| Crystal | Space group | System | measured | Theory | Remark | Result |
|---|---|---|---|---|---|---|
| hexagonal WSi2 | P6_222 | - | WSi2 (I4/mmm): volume = 13.48 Å³/atom (diffraction) | PET-OMAD-S (machine-learned potential) | - | average volume per atom 13.3 Å³ per atom |
| corundum-type V2O3 | R-3c | Pt substituting for V, 1 in 16 | - | HSEsol | - | DOS near E_F (about ±0.4 eV) 0.195 states/eV per atom; spin polarisation of the electronic states near the Fermi level 71.41 %; total spin magnetic moment of the cell 27 μB; largest single-site spin moment (m_max) 1.639 μB |
| trigonal Sr2Ca4La | P3m1 | - | - | WC | - | DOS near E_F (about ±0.2 eV) 1.382 states/eV per atom |
| orthorhombic NiZnGeO4 | Cmcm | - | - | OFR2 | not the ground state | largest single-site spin moment (m_max) 1.632 μB |
| tetragonal BZrN2Cl | I-4m2 | - | - | HSE06@PBE | - | calculated minimum vertical band gap 4.324 eV |
| (001)-oriented tetragonal Ni2Cu surface | I4_1/amd | 5.2 Å film | - | r²SCAN | doubtful | magnetization M 0.49 Bohr magnetons per atom |
| LiFeSi2O6 pyroxene | C2/c | Fe-site Mn (MnFe), 1 in 4 | - | r²SCAN | not the ground state | energy of substitution -0.90 eV |
| Ba3Ti2PbO9 | P-3m1 | neutral O vacancy (next to 2 Ti), 30-atom cell, from the pure elements | - | r²SCAN | - | E_f 1.88 eV |
| rhombohedral Cr3PdN | R-3m | Pd-site Ni (NiPd), 1 in 7 | - | GGA-PBEsol | doubtful | energy of substitution 0.06 eV |
| (001)-oriented monoclinic MgY2F8 surface | C2/m | 12.9 Å film | - | HSE | - | calculated VBM–CBM gap 8.43 eV |
| half-Heusler ZrNiBi | - | - | - | r2SCAN+rVV10 | - | E_f -0.39 eV/atom |
| (100)-oriented tetragonal KAuTe2 surface | P4/mbm | 8.0 Å film | - | revTPSS | doubtful: it includes the strain energy of another functional's geometry | surface energy 0.12 J m⁻² |
| (110)-oriented cubic MgYHgTl surface | F-43m | 15.3 Å film | - | GGA-PBEsol | - | ⟨d_NN⟩ 3.074 Å; extent of the slab's atomic coordinates along the surface normal 13.49 Å; shortest interatomic distance d_min 3.000 Å |
| cubic Ti6TlSnC2 | Fm-3m | - | - | MACE-MPA-0 (machine-learned potential) | - | average volume per atom 15.0 Å³ per atom |
| (100)-oriented monoclinic Zr2MoN3 surface | C2/m | 17.1 Å film | - | BEEF-vdW | - | E_vac − E_F 3.98 eV |
| orthorhombic Cr3Pt2Au3 | Cmmm | - | - | r²SCAN | not the ground state | magnetization M 1.57 Bohr magnetons per atom |
| WSSe | Pnma | - | WSSe (alloy, P63/mmc): optical gap = 1.77 eV (1 layer, micro-photoluminescence peak) | DFT-LDA | - | calculated minimum vertical band gap 1.355 eV |
| HfCuZn | P-6m2 | - | - | TASK | - | DOS near E_F (about ±0.2 eV) 0.616 states/eV per atom; average v_F 5.408 10⁵ m/s |
| tetragonal In4AlP4As | I-4m2 | - | - | optPBE-vdW | doubtful: it includes the strain energy of another functional's geometry | E_f -0.29 eV/atom |
| Zr4GaSi | I422 | - | - | r²SCAN | - | K_0 120 GPa |
| (100)-oriented tetragonal ReGa3 surface | P4_2/mnm | 12.9 Å film | - | GGA-PBEsol | - | surface energy 1.86 J m⁻² |
| (110)-oriented tetragonal Ca2AuGa surface | P4/mmm | 7.6 Å film | - | mBEEF | - | DOS near E_F (about ±0.2 eV) 0.705 states/eV per atom |
| trigonal TiPtS4 | P-3m1 | Pt-site Rh (RhPt), 1 in 6 | - | r2SCAN+D3(BJ)-ATM | - | energy of substitution 0.11 eV |
| cubic YIn3N4 | Pm-3m | neutral In-on-Y antisite (InY), 32-atom cell | - | DFT-LDA | - | DOS near E_F (about ±0.4 eV) 0.252 states/eV per atom |
| monoclinic ScRhNiSi3 | C2/m | Si-site Ga (GaSi) (3-fold site), 1 in 24 | - | r²SCAN | - | DOS near E_F (about ±0.4 eV) 0.349 states/eV per atom |
| cubic Pd7Cu | Fm-3m | - | - | PBEsol+SOC | - | DOS near E_F (about ±0.4 eV) 1.367 states/eV per atom |
| rhombohedral Sb2Se2Te | R3m | Se-site Ge (GeSe) (6-fold site), 1 in 14 | - | PET-OMat-S (machine-learned potential) | doubtful: it includes the strain energy of another functional's geometry | energy of substitution 1.69 eV |
| (100)-oriented orthorhombic InPd4Sb3 surface | Imm2 | 8.1 Å film | - | GGA-PBEsol | - | surface energy 1.01 J m⁻² |
| high-pressure clinoenstatite (MgSiO3) | - | Si-site Sb (SbSi), 1 in 12 | - | r²SCAN | - | energy of substitution 6.94 eV |
| tetragonal BaSr3Bi2S | I4mm | - | - | HSE | - | average volume per atom 39.0 Å³ per atom |
| half-Heusler ZrPdGe | - | Zr-site Nb (NbZr), 1 in 8 | - | r²SCAN | - | unit-cell edge length a 6.116 Å; average nearest-neighbor distance at the 4-coordinate dopant site 2.597 Å; relative change in volume per atom -0.813 % |
| rhombohedral CaCrF6 | R-3 | Ca-site Zn (ZnCa), 1 in 4 | - | GGA-PBEsol | - | DOS near E_F (about ±0.4 eV) 0.512 states/eV per atom; spin polarisation of the electronic states near the Fermi level 100 %; total spin magnetic moment of the cell 8 μB; largest single-site spin moment (m_max) 1.700 μB |